We ran hybrid DFT (HSE06) on Cu2 Si2 U1 in No. 139 and found that its max. atomic spin moment m$_s$ is 2.372 μ_B. Experimentally, it has an ordered moment of 2 μB (for U, neutron powder diffraction). We ran hybrid DFT (HSE06) on C$_6$H$_6$Cl$_6$FeO$_9$Ru$_2$ in No. 2 (under an applied pressure of 1.5 GPa) and found that its max. atomic spin moment m$_s$ is 3.541 μ_B. When N4 Nb1 Ti1 V2 in No. 123 (in the ZrNbV$_2$N$_4$ lattice) is calculated with hybrid DFT (HSE06), the max. atomic spin moment m$_s$ is 1.892 μ_B. When hexagonal CsNiF$_3$ (ferromagnetic) is calculated with DFT (PBEsol), the max. atomic spin moment m$_s$ is 1.642 μ_B. In experiments on CsNiF3 (P63/mmc), the ordered moment is 2.26 μB (for Ni, neutron diffraction). When CsK2RhO2 in I4/mmm is calculated with SCAN+rVV10, the max. atomic spin moment m$_s$ is 1.378 μ_B. When Ca1 Gd1 Ir1 Pt1 in No. 38 is calculated with DFT (r2SCAN), the max. atomic spin moment m$_s$ is 6.818 μ_B. We ran PBEsol+U on KMnCl3 in Pm-3m (-2% biaxial strain in the (111) plane) and found that its max. atomic spin moment m$_s$ is 4.539 μ_B, its elastic strain energy is 3.617 meV per atom and its average in-plane normal stress (+ tensile, − compressive) is -1.176 GPa. As measured, unstrained KMnCl3 (α, Pnma) has an ordered moment of 4.6 μB (for Mn). When CrAsS4 in C2/m (started as C2) is calculated with hybrid DFT (HSE06), the max. atomic spin moment m$_s$ is 2.928 μ_B. When W2MoVTe8 in P3m1 (-0.75% biaxial strain in the (0001) plane) is calculated with r2SCAN+rVV10, the max. atomic spin moment m$_s$ is 1.191 μ_B, the elastic strain energy is 1.430 meV per atom and the average in-plane normal stress (+ tensile, − compressive) is -1.156 GPa. When Al2 Ir3 Mn1 in No. 164 (collinear uudd ordering) is calculated with N12, the max. atomic spin moment m$_s$ is 3.374 μ_B. We ran DFT (r2SCAN) on Ba3 Ni1 O4 in No. 167 (uniaxially strained by +2% along [0001]) and found that its max. atomic spin moment m$_s$ is 1.371 μ_B, its elastic strain energy is 1.628 meV per atom and its axial stress under uniaxial loading (tensile positive) is 1.510 GPa. When Fe1 O4 Sb1 in No. 109 is calculated with AM05, the max. atomic spin moment m$_s$ is 3.732 μ_B. We ran PBEsol+SOC on F6 Mn1 in No. 148 and found that its max. atomic spin moment m$_s$ is 1.002 μ_B and its max. abs. orbital moment on a single atom is 0.066 μ_B. When Co2 Ge1 La1 Sb1 in No. 129 (in the LaAg$_2$GeSb lattice) is calculated with DFT (r2SCAN), the max. atomic spin moment m$_s$ is 2.154 μ_B. When Cs2 I6 Na1 V1 in No. 164 (+4.5% [1$\bar{1}$00]/[0001] shear strain) is calculated with r2SCAN+SOC, the max. atomic spin moment m$_s$ is 2.069 μ_B and the max. abs. orbital moment on a single atom is 0.038 μ_B. We ran hybrid DFT (HSE06) on Al1 Fe2 Se2 in No. 139 and found that its max. atomic spin moment m$_s$ is 3.049 μ_B. We ran DFT (r2SCAN) on AgNi2IO6 in R3 (remark: not the ground state) and found that its max. atomic spin moment m$_s$ is 1.698 μ_B. When double perovskite La$_2$NiPtO$_6$ (ferromagnetic) is calculated with BEEF-vdW, the max. atomic spin moment m$_s$ is 1.460 μ_B. When Mg1 O5 V2 in No. 63 is calculated with hybrid DFT (HSE06), the max. atomic spin moment m$_s$ is 1.030 μ_B. We ran PBEsol+SOC on L21 FeCo$_2$Ge and found that its max. atomic spin moment m$_s$ is 2.798 μ_B and its max. abs. orbital moment on a single atom is 0.071 μ_B. When Fe3As2O8 in P-1 (-2% biaxial strain in the (001) plane) is calculated with r2SCAN+rVV10, the max. atomic spin moment m$_s$ is 3.482 μ_B. We ran HSE12 on K2BaMnV2O8 in P-3m1 (+2% biaxial strain in the (11-20) plane, other dimensions held) and found that its max. atomic spin moment m$_s$ is 4.591 μ_B. We ran mTASK on SrRuTeO6 in P312 (-2.25% biaxial strain in the (0001) plane, other dimensions held) and found that its max. atomic spin moment m$_s$ is 1.599 μ_B. We ran r2SCAN+rVV10 on Mn2 O6 Sn1 Zn1 in No. 146 (magnetic moments reversed on every other (0001) plane) and found that its max. atomic spin moment m$_s$ is 4.183 μ_B.